First-principles data

Task: estimate the r2SCAN+D3(BJ) result for a sheet of Cd1 Cl4 Mg1 (biaxial strain ε<sub>∥</sub> = +0.75%).
Answer: E<sub>vac</sub> − E<sub>CBM</sub> 3.26 eV

Task: estimate the DFT-PBEsol result for MoCrAlC in P63mc.
Answer: average volume per atom 12.0 Å³ per atom

Q: What does MACE-MPA-0 (machine-learned potential) give for Mg4CdO5 in I4/m (remark: without LO-TO splitting)?
A: The highest Γ-point phonon frequency is 529 cm⁻¹.

Q: What does HSE06@PBE give for Ga1 In1 Se1 Te1 in R3m (+2.4% (0001) biaxial strain) (remark: doubtful: the step to a band edge, which was taken from another method's bands, may not hold here)?
A: The calculated electronic band gap is 0.00 eV.

Q: What does MS2 give for thallium lead iodide in Pm-3m (under 6 GPa pressure)?
A: The wavenumber of the lowest-lying optical phonon at the Brillouin zone centre (negative if imaginary) is -65.08 cm⁻¹.

Q: What does DFT-PBEsol give for O6 Pb1 Sr1 Ti2 in P4/mmm (remark: doubtful: it includes the strain energy of another functional's geometry)?
A: The E<sub>f</sub> is -2.79 eV per atom.

Q: What does GLLB-SC give for Bi2 Cl1 I1 Te2 in P3m1?
A: The effective mass of electrons is 0.26 m0.

Task: estimate the PET-OMAD-S (machine-learned potential) result for Cs2 I9 Li1 Pb3 in P-3m1.
Answer: average volume per atom 48.6 Å³ per atom

Task: estimate the DFT-PBEsol result for In3GaAl2N6 in P3m1 (P3m1 order with 12% unlike pairs).
Answer: hole conductivity effective mass (directional harmonic mean) 0.483 m0 and energy per atom referenced to the P3m1-ordered phase with 25% unlike pairs -2.685 meV/atom

As measured, Co1 Fe1 (Pm-3m) has a bulk modulus of 188 GPa (300 K).
Task: estimate the DFT-PBEsol result for Co1 Fe1 in Cmmm.
Answer: bulk modulus B<sub>0</sub> 219 GPa

Task: estimate the rev-vdW-DF2 result for Ca2N in R-3m.
Answer: D(E) averaged from about 0.2 eV below to about 0.2 eV above E<sub>F</sub> 0.302 states/eV per atom and mean carrier speed at the Fermi energy 4.621 10⁵ m/s

Task: estimate the DFT-r2SCAN result for Ge1 Ni3 Pd1 Si1 in Pmma (under 1.5 GPa pressure).
Answer: average volume per atom 12.1 Å³ per atom

Q: What does DFT (LDA) give for Al3AsSb2 in Imm2 (+0.8% biaxial strain in the (001) plane)?
A: The average volume per atom is 26.7 Å³ per atom.

Q: What does LAK give for Mo3 Se8 W1 in P-6m2?
A: The hole conductivity effective mass (directional harmonic mean) is 0.991 m0.

Q: What does LAK give for H6 O6 Sc1 Y1 in P-6?
A: The hole conductivity effective mass (directional harmonic mean) is 1.140 m0.

Q: What does PET-OMat-S (machine-learned potential) give for As1 Ga2 In1 N2 in P3m1 (remark: without LO-TO splitting)?
A: The highest Γ-point phonon frequency is 598 cm⁻¹.